Q: What does DFT (LDA) give for h-MgO (P63/mmc, hexagonal) (started as wurtzite)?
A: The volume is 10.7 Å³/atom.
Experimentally, MgO (Fm-3m) has a volume of 9.35 Å³/atom (300 K, diffraction).

Task: estimate the PET-OMat-S (machine-learned potential) result for InBAsSb (Pmm2) (remark: doubtful: the cell is unstable against strain in DFT).
Answer: shear modulus (Hill average) 14.42 GPa, Young's modulus (Hill average) 40.01 GPa, Poisson's ratio (Hill average) 0.387, longitudinal speed of sound in a polycrystal 3.700 km/s, transverse speed of sound in a polycrystal 1.586 km/s and elastic Debye temperature 186.7 K

Task: estimate the MACE-MPA-0 (machine-learned potential) result for Sc4InN5 (R-3m, rhombohedral) (-2% biaxial strain in the (0001) plane).
Answer: volume 11.5 Å³/atom

Task: estimate the LAK result for ThNi2Ge2 (I4/mmm, tetragonal) (-0.75% biaxial strain in the (001) plane).
Answer: density of states within about 0.2 eV of the Fermi level 0.552 states/eV per atom

Q: What does DFT-PBE give for PbGeO3 (R3c, rhombohedral)?
A: The formation energy is -1.30 eV/atom.

Task: estimate the DFT-PBEsol result for CsMnI3 (P63/mmc, hexagonal).
Answer: largest spin moment on one atom 4.331 μB
When it is measured, the ordered moment is 3.7 μB (powder, for Mn, neutron diffraction).

Task: estimate the DFT-PBE result for a sheet of Al2InGaTeSe3 (+2% biaxial strain in its plane) (remark: doubtful).
Answer: electron affinity 4.11 eV

Q: What does r²SCAN+D4 give for NaAuC2N2 (R-3, rhombohedral) (+1% biaxial strain in the (0001) plane)?
A: The energy relative to the unstrained cell is 0.184 meV/atom and the mean in-plane stress, positive in tension is 0.319 GPa.